Benchmark for α-Ag2S

### Formation energy
| source | value | notes |
|---|---|---|
| expt. | -32 kJ/mol, or -0.111 eV/atom | formation enthalpy, acanthite, 298.15 K |
| expt. | -7.6 kcal/mol, or -0.11 eV/atom | formation enthalpy, β, acanthite |
| expt. | -32.59 kJ/mol, or -0.1126 eV/atom | formation enthalpy, alpha, orthorhombic, 298 K |
| expt. | -32.6 kJ/mol, or -0.113 eV/atom | formation enthalpy |
| LDA | -0.015 eV/atom | calculated |
| PBEsol | -0.028 eV/atom | calculated |

### Band gap
| source | value | notes |
|---|---|---|
| expt. | 0.92 eV | powder, diffuse reflectance spectroscopy |
| expt. | 1.0 eV | 300 K |
| expt. | 1.1 eV | approximate value |
| LDA | 0.57 eV | calculated |
| PBEsol | 0.77 eV | calculated |

### Density
| source | value | notes |
|---|---|---|
| expt. | 7.2 g/cm³ | acanthite |
| expt. | 7.26 g/cm³ | α, monoclinic, X-ray |
| PBEsol | 7.4 g/cm³ | calculated |
| LDA | 7.75 g/cm³ | calculated |